Calculations on C3H3BrN2O3 [P21/m, #11] with rVV10 yield an atomic volume of 12 A^3/atom.
Calculations on TiCr6Ge6 [P6/mmm, #191] with PET-OMat-S (machine-learned potential) yield an atomic volume of 14 A^3/atom.
With DFT (r2SCAN), we obtain for Ti3Pd5 [P4/mmm, #123] an atomic volume of 15 A^3/atom.
With DFT (PBEsol), we obtain for Ba4PtAg [C2/m, #12] an atomic volume of 46 A^3/atom.
With DFT (r2SCAN), we obtain for rutile GeO2 [P42/mnm, #136] (+0.5% uniaxial strain along [100]) an atomic volume of 9 A^3/atom. Measurements on unstrained GeO2 (P42/mnm) find a volume of 9.20 Å³/atom (diffraction).
With MACE-MPA-0 (machine-learned potential), we obtain for MnFe4Pt3 [Pmm2, #25] (remark: not the ground state) an atomic volume of 14 A^3/atom.
With DFT (PBEsol), we obtain for BiNbO4 [Cmc21, #36] (-1% uniaxial strain along [010]) an atomic volume of 14 A^3/atom. In experiments on unstrained BiNbO4 (P-1), the volume is 13.55 Å³/atom (diffraction).
With DFT (r2SCAN), we obtain for LaYCu2Ni2 [P-3m1, #164] an atomic volume of 19 A^3/atom.